DFT results

compound; space group; case; method; calculated energy gap [eV]; experiment
BAlN2; P3m1; (11-20) surface plane, 5.7 Å film; MS2; 2.5; -
CdTeMoO6; P-421m; 2D sheet, 1 layer; HSE06@PBE; 4.6; bulk CdTeMoO6 (tetragonal, P-421m): band gap 3.59 eV
CdHgTe2; P3m1; (11-20) surface plane, 9.2 Å film; HSE06 hybrid DFT; 1.9; -
hexagonal Y2O3; P-3m1; (0001) surface plane, 5.9 Å film; DFT-LDA; 3.9; bulk Y2O3 (Ia-3): band gap 5.6 eV (approximate)
GaAl4Sb5; Imm2; -; LAK; 1.4; Al0.8Ga0.2Sb (alloy, F-43m): band gap 1.49 eV (300 K, cast ingot, p-type 8.6e17 to 2.8e18 cm-3, optical)
KAg2SbTe4; I-42m; (100) surface, 7.3 Å film; RPBE; 0.5; -
NaScZn4N4; P2/m; -; PBE0; 2.8; -
hexagonal Rb3Sb; P63/mmc; (0001) surface, 16.7 Å film; HSE06@PBE; 0.7; Rb3Sb (cubic, Li3Bi type, Fm-3m): band gap 1.0 eV (p-type)
3C-SiC; F-43m; (110) surface, 12.4 Å film, hydrogen-capped; DFT (PBE); 1.8; bulk SiC (beta, F-43m): band gap 2.4 eV
Fe6Co4NiPt; C2/m; -; BLYP; 0.0; -
CoNiGeSi; Pmc21; (010) surface plane, 5.9 Å film; r2SCAN meta-GGA; 0.0; -
Pb2ZrSnO6; P4mm; -; DFT-LDA; 2.3; -
rutile MoO2; P42/mnm; (001) surface plane, 4.0 Å film; r2SCAN+rVV10; 0.0; -
In2PSb; P3m1; (11-20) surface plane, 6.7 Å film; DFT (PBE); 0.7; -
CuAgGa2Se4; I-4; -; r2SCAN0; 2.2; -
LuAl3O6; R-3; -; HSE06@PBE; 6.6; -
Ga2AlAs3; Imm2; (100) surface plane, 4.0 Å film; HSE06@PBE; 2.5; -
3R-MoTe2; R3m; -; HSE06@PBE; 1.2; MoTe2 (P63/mmc): band gap 0.85 eV (ionic gate spectroscopy)
Li2HfO3; C2/c; -; WC; 4.3; -
rutile TiO2; P42/mnm; (001) surface plane, 8.8 Å film; r2SCAN meta-GGA; 2.9; bulk TiO2 (rutile, P42/mnm): band gap 3.05 eV (approximate)
LiCuBr2; Pmn21; -; DFT-LDA; 0.9; -
α-quartz SiO2; P3121; -; HSE03; 7.1; band gap 9.0 eV (quartz, approximate)
SrH2; Fm-3m; (110) surface plane, 10.4 Å film; HSE06@PBE; 2.4; -
FeTaO4; C2/m; -; LAK; 1.8; -